With GW (G₀W₀@HSE06), we obtain for ZnAuAgSiTe4 (#82) a computed Eg of 0.79 eV. Calculations on Ca2In (Cmcm) with DFT (PBEsol) yield a computed Eg of 0.00 eV. Calculations on MgK2I4 (#65) with r2SCAN0 yield a computed Eg of 5.29 eV. Calculations on ordered PtTe0.5Se0.5 (#123) with sX-LDA yield a computed Eg of 0.00 eV. With DFT (PBEsol), we obtain for Hf3Ta2TiN6 (P3m1) a computed Eg of 0.00 eV. Calculations on WRh2Al3 (P4/mmm) with DFT (PBEsol) yield a computed Eg of 0.00 eV. When BaSe (Fm-3m) is measured, the band gap is 3.58 eV. Calculations on barium monoselenide (#194) with PBEsol+SOC yield a computed Eg of 2.21 eV. With DFT (PBEsol), we obtain for Sr2PtLi (R3m) a computed Eg of 0.00 eV. As measured, unstrained Co3Si (phase not stated) has a band gap of 0 eV (metallic, no gap). With BEEF-vdW, we obtain for Co3Si (#194) (+3% axial strain in the [0001] direction) a computed Eg of 0.00 eV. Calculations on Ag2CdHg3Ga2S8 (P1) (at 8 GPa) with HSE06 hybrid DFT yield a computed Eg of 1.89 eV. With HSE06@PBE, we obtain for Zn2SSe (R3m) (at 4.5 GPa) a computed Eg of 2.77 eV. Calculations on Cu4LiAl (C2/m) (+2% uniaxial strain along [001], other dimensions held) with HISS (remark: doubtful: it relaxed to a cell whose proportions differ from the given one's by over 8%) yield a computed Eg of 0.00 eV.